Calculated properties

Within GGA-PBEsol, InScB2N4 (space group I-42m) (at the lattice parameters of InGaB2N4) is found to have a static dielectric constant κ of 15.6.
CsLiZnO2 (cesium lithium zinc oxide) (space group I-4m2) was studied in GGA-PBEsol, where its average high-frequency dielectric constant equals 3.967, its static refractive index n(0) averaged over directions equals 1.992 and its ne − no equals -0.042.
Within optPBE-vdW, CuAl intermetallic (space group P4_2/mmc) is found to have a calculated E_gap of 0.00 eV. Experimentally, CuAl (C2/m) has a band gap of 0 eV (metallic, no gap).
Within HSE, TiSi2-type RuAl2 (biaxial ε∥ = -1%, (001) plane) is found to have a calculated E_gap of 0.53 eV. As measured, unstrained RuAl2 (Fddd) has a band gap of 0.3 eV (polycrystal, 95% dense, Arrhenius fit of resistivity above 500 K).
MgY2SiO6 (space group R-3) was studied in PET-OMat-S (machine-learned potential) (remark: without LO-TO splitting), where its highest phonon wavenumber at q = 0 (without LO–TO splitting) equals 741 cm⁻¹.
Within HSE, Cu2PbSe2Te (space group Imm2) is found to have an electronic DOS in a window of about ±0.2 eV centered on the Fermi energy of 0.281 states/eV per atom.
BaAg2HfSeS3 (space group P1) was studied in r²SCAN, where its atomic volume equals 26.1 Å3/atom.
scheelite lutetium niobate was studied in HSE, where its atomic volume equals 12.0 Å3/atom.
Within GGA-PBEsol, Pt3Ni2Cu intermetallic (space group P4/mmm) is found to have an atomic volume of 13.0 Å3/atom.
Within HSE, Ba2FeInO6 (barium iron indium oxide) (space group Fm-3m) (remark: not the ground state) is found to have an isotropic Poisson ratio (VRH) of 0.250, a longitudinal sound velocity vl (polycrystalline) of 6.127 km/s, a S-wave velocity of the polycrystalline material of 3.537 km/s and a Debye temperature from elastic constants of 496.6 K.
Within r²SCAN, RbAuClF2 (space group C2/m) is found to have a static dielectric constant κ of 4.8.
LiCdGaTe3 (space group Cm) was studied in DFT-LDA (remark: doubtful: it includes the strain energy of another functional's geometry), where its heat of formation equals -0.49 eV atom⁻¹.